DFT results

According to r2SCAN+rVV10, Bi2Yb2Ba2O (I4/mmm) has a bulk modulus B0 of 44 GPa. According to AFQMC on cohesion (with the RPA's size correction), MgNaBO3 (C2/c) has an E_coh (AFQMC) of 5.49 eV atom⁻¹ and a correlation fraction of the cohesive energy (E_coh^corr/E_coh) of 29 %. According to r2SCAN+rVV10, Ag3Cs3P2 (R-3m) has a volume of 30.7 Å3/atom. At the the Hubbard-I limit (on PBEsol, with multiplets scaled to measurement) level, YbVO4 (I41/amd) shows a valency of the lanthanide ion within Hubbard-I of 3 and an energy to transfer an electron from the filled bands into the 4f shell of 4.2 eV. According to r2SCAN+rVV10, ε-CoSi has a ΔEf of -0.50 eV atom⁻¹. In the lab, CoSi (P213) shows a formation enthalpy of -24 kcal/mol, or -0.52 eV/atom (FeSi type). At the DFT-r2SCAN level, AuBiK2O4 (C2/m) shows a bulk modulus B0 of 52 GPa. At the DFT-r2SCAN level, VNaK2OF5 (I4mm) shows a ΔEf of -3.11 eV atom⁻¹. At the DFT-PBE level, EuTe2 (I4/mcm) shows a ΔEf of -1.14 eV atom⁻¹. According to DFT-r2SCAN, SrAc2O4 (R3m) has a volume of 18.5 Å3/atom. According to r2SCAN+rVV10, Zn3MgSe4 (P-43m) has a volume of 23.3 Å3/atom. At the r2SCAN+U level, CoThI4Br2 (C2) shows a ΔEf of -1.14 eV atom⁻¹. At the DFT-r2SCAN level, Ga2ZnMn4Ti (I41/amd) shows a mass per unit volume of 6.89 g/cm^3, a crystal binding energy relative to isolated atoms of 3.34 eV atom⁻¹ and a density of states at the Fermi level of 0.475 per eV per atom. At the DFT-r2SCAN level, IrSrBaH5 (P-4m2) shows a ΔEf of -0.67 eV atom⁻¹. According to DFT-r2SCAN, Li2B2O3F2 (R32) has a calculated Eg of 6.96 eV. According to DFT-r2SCAN, Mn2O3H3I (P21/m) has a volume of 14.5 Å3/atom. At the DFT-r2SCAN level, Mg3NiCuSb3 (P3m1) shows a G of 33.1 GPa and a Young's modulus (Y) of 85.4 GPa. At the r2SCAN+U level, MnVP2O8F2 (P-1) shows a volume of 11.9 Å3/atom. At the DFT-r2SCAN level, Zn3HgS4 (I-42m) shows a net magnetic moment μ of 0.00 Bohr magnetons per atom. According to DFT-r2SCAN, AlTi2B6 (P6/mmm) has a volume of 8.5 Å3/atom. At the PBEsol, harmonic level, Ta2O3I4 (I4132) shows a lowest Γ-point optical phonon frequency (PBEsol, negative if imaginary) of -23 cm⁻¹, a PBEsol maximum zone-center phonon frequency without the nonanalytic term of 890 cm⁻¹, a minimum phonon wavenumber over wave vectors that double the unit cell (DFT-PBEsol, negative when imaginary) of -24 cm⁻¹, a PBEsol frequency of the most unstable phonon mode (negative, or 0 if no mode is unstable) of -24 cm⁻¹ and an upper edge of the PBEsol phonon spectrum of 935 cm⁻¹. According to r2SCAN+U, CoBa2GeO6 (C2) has a highest magnetic moment on any atom of 0.96 μ_B, a magnetization of 0.00 T and a ferromagnetic stabilization energy relative to the lowest competing magnetic order of -6.1 meV per magnetic atom. According to DFT-r2SCAN, CoCa2LiN2 (Pmmm) has a ΔEf of -0.74 eV atom⁻¹. At the PBE0 level, Cs2TlInF6 (Fm-3m) shows a volume of 21.8 Å3/atom. At the DFT-r2SCAN level, Ga2Pt4GdCs (P-6m2) shows a bulk modulus B0 of 65 GPa. According to DFT-HSE06, BiF5 (C2221) has a calculated Eg of 4.07 eV. According to DFT-r2SCAN, Yb2InSi2 (P4/mbm) has a ΔEf of -0.64 eV atom⁻¹. At the r2SCAN+U level, EuTlSe2 (R-3m) shows a ΔE(2+ → 3+) of -0.52 eV per ion and a relative volume decrease for the 2+ → 3+ valence transition of -2.1 %. At the DFT-r2SCAN level, TbCr2Si2 (I4/mmm) shows a ΔEf of -0.58 eV atom⁻¹. According to r2SCAN+rVV10, Li2TcI6 (P-31m) has a mass per unit volume of 4.95 g/cm^3, a signed distance to the hull of all other phases (positive above) of 6 meV/atom and a crystal binding energy relative to isolated atoms of 2.81 eV atom⁻¹. At the r2SCAN+U level, MnTlCl3 (Pnma) shows a maximum altermagnetic splitting ΔE_max of 0.14 eV, a mean altermagnetic band splitting of 0.012 eV and an E(lowest non-altermagnetic order) − E(lowest altermagnetic order) of 5.0 meV per magnetic atom. According to DFT-r2SCAN, TlPd2Se3 (P-3m1) has a ΔEf of -0.46 eV atom⁻¹. At the DFT-r2SCAN level, Sn3RhCo2 (Cmmm) shows a net magnetic moment μ of 0.00 Bohr magnetons per atom.